Pb3SSeTe [C2/c, monoclinic] was studied in r²SCAN, where its volume equals 30.3 Å³ per atom.
Within MACE-MPA-0 (machine-learned potential), Co3Fe2Pd2 [C2/m, monoclinic] is found to have a volume of 12.8 Å³ per atom.
Measurements on Ca2In (Pnma) find a volume of 32.53 Å³/atom (diffraction). Ca2In [P-62m, hexagonal] was studied in HSE12, where its volume equals 33.5 Å³ per atom.
La2Y4Au4ZnAgIn6 [Imm2] was studied in PBEsol, where its volume equals 22.9 Å³ per atom.
Within LDA, Al5As2GaP4 [Cm, monoclinic] (-2% biaxial strain in the (001) plane) is found to have a volume of 20.2 Å³ per atom.
Within PET-MAD-S 1.6 (machine-learned potential), BiC2Pb3Y8 [Amm2, orthorhombic] is found to have a volume of 26.6 Å³ per atom.
CdMnO3 [I4/mcm, tetragonal] was studied in PBEsol (remark: not the ground state), where its volume equals 10.2 Å³ per atom.
Ga6InN4Sb3 [Cm, monoclinic] was studied in PET-OMat-S (machine-learned potential), where its volume equals 19.0 Å³ per atom.